Computed values

formula	space group	functional	result	measured
C15 ZrV2	Fd-3m	vdW-DF2	cell parameter a 7.475 Å	a = 7.45 Å (diffraction)
C54 titanium disilicide	-	DFT-r2SCAN	cell parameter a 4.780 Å; unit-cell edge length b 8.226 Å	a = 4.8, b = 8.268, c = 8.552 Å (diffraction, on the paper's own axes)